formula, symmetry, case, method, remark, result, expt.
PtBi2, "P-3m1, no. 164", C2/m starting geometry, PBEsol, doubtful: it includes the strain energy of another functional's geometry, energy relative to the Pa-3 structure 38.61 meV/atom, -
SrAl2HfO6, "P4/mmm, no. 123", -, PBE+U, -, electron effective mass 0.56 electron masses, -
Sc2GeSiO7, "Cm, no. 8", "biaxial ε∥ = +1.6%, (010) plane", PBEsol, -, hole mass (harmonic mean over directions) 2.401 m_e, -
Ga5AlN6, "P31m, no. 157", "ε_[11-20] = +1%, uniaxial", LDA, -, electron effective mass 0.19 electron masses, -
ordered AlP0.5Sb0.5, "R3m, no. 160", -, PBE, -, theoretical band gap 0.33 eV, -
t-HfO2, -, -, PBEsol, without LO-TO splitting, highest zone-center phonon 680 cm⁻¹, HfO2 (P21/c): highest zone-centre phonon = 773 cm⁻¹ (Raman scattering)
ordered In0.5Ga0.5S, -, freestanding sheet, PBEsol, -, lowest optical phonon at the zone centre (negative if imaginary) 53.37 cm⁻¹, -
CaBi2SnO6, "R-3, no. 148", "biaxial ε∥ = +1.5%, (0001) plane", MACE-MPA-0+D3(BJ) (machine-learned potential), -, volume 15.5 Å³ per atom, -
Sr2RhO2S2, "Imm2, no. 44", "ε_[001] = +0.75%, uniaxial", PBE, -, volume 18.8 Å³ per atom, -
ScIn3Al2N6, "P3m1, no. 156", -, PBE, -, theoretical smallest direct gap 0.823 eV, -
PbSn, "I-4m2, no. 119", -, PET-MAD-S 1.6 (machine-learned potential), -, volume 30.3 Å³ per atom, -
W2CoPt, Pmm2, at 8 GPa, optB86b-vdW, -, theoretical band gap 0.00 eV, -
VTaNb2N4, "P3m1, no. 156", -, PBEsol, -, density of states within about 0.2 eV of the Fermi level 0.138 states/eV per atom, -
ScN, "F-43m, no. 216", lattice fixed to that of InN, PBEsol, -, bulk modulus 96 GPa, "ScN (Fm-3m): bulk modulus = 221 GPa (powder, synchrotron XRD in a diamond anvil cell to 53.9 GPa)"
ordered W0.25Mo0.75Te2, "Pm, no. 6", "ε_[010] = -1%, uniaxial", PBE+D3(BJ), -, volume 24.3 Å³ per atom, -
AlBN2, "P-6m2, no. 187", pressurized to 3 GPa, PET-MAD-S 1.6+D3(BJ) (machine-learned potential), -, volume 11.6 Å³ per atom, -
SnC, "Imm2, no. 44", -, rev-vdW-DF2, -, density of states within about 0.2 eV of the Fermi level 0.264 states/eV per atom, -
Sr2Si, "Fm-3m, no. 225", lattice fixed to that of Ca2Si, SevenNet-l3i5 (machine-learned potential), -, shear modulus (Hill average) 8.88 GPa; Young's modulus (Hill average) 25.42 GPa; elastic constant C11 88.41 GPa; elastic constant C12 48.04 GPa; elastic constant C44 4.75 GPa; Poisson's ratio (Hill average) 0.431, -
AsSbSeTe2, "P21/m, no. 11", -, LDA, without LO-TO splitting, highest zone-center phonon 201 cm⁻¹, -
ordered GeS0.25Se0.75, "P4/mmm, no. 123", -, vdW-DF, -, lowest optical phonon at the zone centre (negative if imaginary) -148.6 cm⁻¹, -
HfSi6C7, "R3m, no. 160", -, PBE, -, formation energy -0.18 eV per atom, -
CdBr2, -, sheet, PBE+D3(BJ), -, ionization energy 7.20 eV, -
epsilon-GaSe, -, -, PBE0, -, theoretical smallest direct gap 2.312 eV, "smallest direct gap = 2.13 eV (10 K, quoted from Cingolani 1988)"
ordered TiSi0.75Ge0.25, "P2/m, no. 10", "biaxial ε∥ = -1%, (100) plane", r2SCAN, -, lattice constant a 4.365 Å; lattice constant b 3.606 Å; lattice constant c 7.498 Å; density 4.910 g/cm³; mean distance to the nearest neighbour 2.588 Å; shortest distance from Si to its first shell of neighbours 2.566 Å, -
LiBeP, "P4/nmm, no. 129", -, PET-OMat-S (machine-learned potential), -, formation energy -0.60 eV per atom, -
LuNi5, P6/mmm, -2.4% biaxial strain in the (11-20) plane, PBEsol, -, magnetic moment 0.18 μB per atom, -
α-Ga2O3, -, -, r²SCAN+D4, -, formation energy -2.13 eV per atom, "Ga2O3 (β, monoclinic, C2/m): formation enthalpy = -1089.1 kJ/mol, or -2.2576 eV/atom"
IrAsF, P3m1, at 2 GPa, LDA, -, density of states within about 0.2 eV of the Fermi level 0.970 states/eV per atom; mean Fermi velocity 2.230 10⁵ m/s, -
trigonal Te, P3221, at 1 GPa, PBE+D3(BJ), -, volume 31.2 Å³ per atom, Te (P3121) at ambient pressure: volume = 33.99 Å³/atom (diffraction)
Rb2PtF6, P-3m1, +2.25% shear strain between [11-20] and [1-100], r2SCAN, -, theoretical band gap 3.22 eV, -
SnSTe, -, freestanding sheet, r2SCAN, doubtful, work function 5.75 eV, -
EuGe2-type CaSi2, "P-3m1, no. 164", -, PBE, -, lowest optical phonon at the zone centre (negative if imaginary) 173.5 cm⁻¹, -